First-principles data

GW (G0W0@r²SCAN) gives RbNa2SbSeS3 (Cm) (on the lattice of CsNa2SbSeS3) a calculated band gap of 4.05 eV.
hybrid DFT (HSE06) predicts that Al$_3$As$_2$Sb (No. 156) has a calculated smallest direct gap of 1.478 eV.
SCAN predicts that HfAu$_2$In (No. 225) has a volume of 18.7 Å³ per atom. Measurements on it find a volume of 17.28 Å³/atom (diffraction).
DFT (PBEsol) gives AuPN2 (I-42d) (remark: doubtful: the cell is unstable against strain in DFT) an elastic constant C11 of 291.6 GPa, an elastic constant C12 of 180.5 GPa, an elastic constant C13 of 176.6 GPa, an elastic constant C33 of 315.8 GPa and an elastic constant C44 of 75.94 GPa.
DFT (LDA) predicts that Cu3Sn (Pm-3m) has a density of states within about 0.2 eV of the Fermi level of 0.271 states/eV per atom and a mean Fermi velocity of 11.24 10⁵ m/s.
PET-OMAD-S (machine-learned potential) gives Ga4Sb3As (P3m1) a volume of 27.0 Å³ per atom.
AM05 predicts that BaSrZr2O6 (I-42m) has a highest zone-centre vibration of the computed cell of 782.9 cm⁻¹.
MACE-MPA-0 (machine-learned potential) gives manganese diantimonide (MnSb$_2$) (No. 140) a shear modulus (Hill average) of 25.89 GPa, a Young's modulus (Hill average) of 66.23 GPa, an elastic constant C11 of 95.37 GPa, an elastic constant C12 of 29.77 GPa, an elastic constant C13 of 28.06 GPa and an elastic constant C33 of 87.20 GPa.
DFT (PBEsol) gives W$_3$MoN$_4$ (No. 6) a lowest optical phonon at the zone centre (negative if imaginary) of 87.41 cm⁻¹, an electron-phonon coupling constant λ of 1.273 and an electrons' mean free path at 300 K of 1.802 nm.
SG4 predicts that Ba$_2$LaSbO$_6$ (No. 12) has a mean electronic relative permittivity of 4.348 and a long-wavelength refractive index (mean over directions) of 2.085.
DD-r²SCANH gives In4SiGe3O14 (P1) a calculated band gap of 5.47 eV.
DFT (r2SCAN) predicts that CaLaZn (No. 8) has a calculated band gap of 0.00 eV.
HISS gives LaScAl$_2$ (No. 225) a calculated band gap of 0.00 eV.
DFT (PBEsol) gives Mg$_5$SeTe$_4$ (No. 119) ((001) plane strained biaxially by -3%) (remark: without LO-TO splitting) a top optical phonon of 306 cm⁻¹.
hybrid DFT (HSE06) predicts that AuPt2Sn (P4/mmm) has a density of states within about 0.2 eV of the Fermi level of 0.377 states/eV per atom, a mean Fermi velocity of 7.082 10⁵ m/s, a shear modulus (Hill average) of 30.93 GPa, a Young's modulus (Hill average) of 88.00 GPa, an elastic constant C11 of 220.1 GPa and an elastic constant C12 of 179.5 GPa.
DFT (LDA) predicts that HfPdCuSn (No. 216) has a lowest optical phonon at the zone centre (negative if imaginary) of 124.9 cm⁻¹.
DFT (PBEsol) predicts that NbCo4Al (F-43m) (+1.5% uniaxial strain along [001]) has a calculated band gap of 0.00 eV.
TM gives Pd$_2$GeO$_6$ (No. 12) a hole mass (harmonic mean over directions) of 2.372 m_e.
BLYP gives WPtCu (No. 187) a volume of 15.1 Å³ per atom.
PET-MAD-S 1.6 (machine-learned potential) predicts that GaAl2As2Sb (P3m1) has a volume of 25.0 Å³ per atom.
PET-OMat-S (machine-learned potential) gives Rh$_3$Al$_5$ (No. 187) an elastic constant C44 of 8.95 GPa, a Poisson's ratio (Hill average) of 0.402, a longitudinal speed of sound in a polycrystal of 5.054 km/s, a transverse speed of sound in a polycrystal of 2.045 km/s and an elastic Debye temperature of 280.3 K.
DFT (PBEsol) gives Li$_2$SrCaAs$_2$ (No. 164) an elastic constant C13 of 25.40 GPa, an elastic constant C33 of 62.97 GPa, an elastic constant C44 of 39.00 GPa, a Poisson's ratio (Hill average) of 0.181, a longitudinal speed of sound in a polycrystal of 5.001 km/s and a transverse speed of sound in a polycrystal of 3.121 km/s.
PBE0 gives stannite Cu2HgGeS4 (I-42m) a calculated smallest direct gap of 1.881 eV. In experiments on Cu2HgGeS4 (high-temperature orthorhombic, Pmn21), the band gap is 1.6 eV.
r²SCAN+SOC predicts that AuLi$_4$ (No. 139) has a volume of 17.2 Å³ per atom.